Computed values

Within SOGGA11-X, PbCaS₂ in R3̄m is found to have a calculated energy gap of 4.07 eV.
Within DFT-HSE06, MgSn2S2Se in Immm is found to have a calculated energy gap of 0.45 eV.
Within r2SCAN+D3(BJ), Ti₆Al₃C₂N in Cm is found to have an atomic volume of 13.4 Å³/atom.
SrAgAsO₄ in Cmcm was studied in r2SCAN+D3(BJ), where its atomic volume equals 15.0 Å³/atom.
Within DFT-HSE06, Mg2Rh in C2/c is found to have a Debye temperature derived from elastic moduli of 306.6 K.
Within LC-ωPBE, Cd₃SnS₃Te in R3m (lattice fixed to that of Cd₃ZnS₃Te) (remark: without LO-TO splitting) is found to have a highest-frequency Γ mode without LO–TO splitting of 318 cm^-1.
Within r2SCAN+D3(BJ), SbP₅ in Cm is found to have an average distance from the Sb site to its 3 nearest neighbors of 2.545 Å.
Within DFT-r2SCAN, body-centered tetragonal In (uniaxial strain ε = +2% along [001]) is found to have a ρλ perpendicular to the c-axis of 7.661 10⁻¹⁶ Ω m² and a ρ_0 × λ (∥ c) of 6.919 10⁻¹⁶ Ω m².
InBNP in P3m1 (pressure: 5 GPa) was studied in DFT-HSE06, where its lattice parameter along the a axis equals 3.307 Å, its cell parameter along the c axis equals 5.619 Å, its mass per unit volume equals 5.323 g/cm³, its average nearest-neighbor distance ⟨d_NN⟩ equals 1.801 Å, its smallest first-neighbour distance of boron equals 1.527 Å and its longest B bond length in the first coordination shell equals 1.527 Å.
W2GeP in P4mm was studied in DFT-HSE06 (remark: without LO-TO splitting), where its highest-frequency Γ mode without LO–TO splitting equals 334 cm^-1.
In2BiSbSe4Te2 in Cm was studied in HLE17 (remark: doubtful), where its conduction-band effective mass equals 0.32 m0.
Within DFT-HSE06, PbBi2HfO6 in R3 is found to have a calculated E_g^dir of 3.599 eV.
Cu₂InGaTe₄ in I4̄2m (ε_biax = +1.5% in the (001) plane) was studied in DFT (LDA), where its atomic volume equals 28.2 Å³/atom.
Within DFT-HSE06, Rb2CaThO4 in P2/m is found to have a calculated E_g^dir of 4.718 eV.
Within DFT-PBEsol, Cu₂Sn₂AsBiSb₂ in C2 (remark: without LO-TO splitting) is found to have a highest-frequency Γ mode without LO–TO splitting of 265 cm^-1.
Within DFT-r2SCAN, RuPtP in F-43m is found to have a DOS within ~0.2 eV of E_F of 0.325 states/eV per atom, an average electron speed at the Fermi level of 8.929 10⁵ m/s, a G_VRH of 95.46 GPa, a polycrystalline Young's modulus (Hill) of 254.6 GPa, a C11 of 523.9 GPa and a C12 of 120.2 GPa.
Within DFT-r2SCAN, SrAl₅ in F4̄3m is found to have an atomic volume of 20.8 Å³/atom.
thiogallate-type CdAl₂Se₄ was studied in DFT-r2SCAN, where its calculated energy gap equals 2.65 eV. Experiment gives CdAl2Se4 (I-4) a band gap of 3.08 eV (13 K, optical energy gap).
Within DFT-r2SCAN, WNi in Cmcm (remark: doubtful) is found to have an average electron speed at the Fermi level of 3.869 10⁵ m/s.
LaMn₂AlGaB in P4mm was studied in MS-PBEl (remark: doubtful), where its atomic volume equals 15.9 Å³/atom.
Within MACE-MPA-0 (machine-learned potential), ScCdPd₄ in F4̄3m is found to have an atomic volume of 17.6 Å³/atom.
BeZn₂S₃ in Imm2 was studied in PET-MAD-S 1.6 (machine-learned potential) (remark: without LO-TO splitting), where its highest-frequency Γ mode without LO–TO splitting equals 550 cm^-1.
Within rVV10, Sr₂TeI₂ in R3̄m is found to have a calculated energy gap of 2.63 eV.
C15 YbCo₂ was studied in DFT-r2SCAN, where its total magnetic moment per atom equals 1.00 Bohr magnetons per atom.
NbAg₄ in I4/m was studied in DFT-PBEsol, where its bulk modulus B_0 equals 142 GPa.
PdPt₅ in C2/m was studied in PET-OMat-S (machine-learned potential), where its enthalpy of formation equals -0.02 eV per atom.
MnVCo₆Si₄ in C2/m was studied in DFT-PBEsol, where its bulk modulus B_0 equals 228 GPa.
Mn₃Pt in P6₃/mmc was studied in r2SCAN+rVV10 (remark: doubtful: a missing or small moment may come from starting with too little spin, or none), where its DOS within ~0.2 eV of E_F equals 0.469 states/eV per atom.
cinnabar (HgS) in P3₂21 (ε_biax = -1.6% in the (112̄0) plane) was studied in r2SCAN+D4+SOC, where its atomic volume equals 23.9 Å³/atom. When unstrained HgS (P3221) is measured, the volume is 23.55 Å³/atom (diffraction).
Within PBEsol+U, NaFeI₄ in I4̄ is found to have a largest on-site spin moment of 3.825 μ_B.
Within vdW-DF-cx, Ta₂NbPt in P4/mmm is found to have a DOS within ~0.2 eV of E_F of 0.893 states/eV per atom and an average electron speed at the Fermi level of 3.574 10⁵ m/s.
Within r2SCAN-L, TaSi₂ in Cmcm is found to have a DOS within ~0.2 eV of E_F of 0.386 states/eV per atom.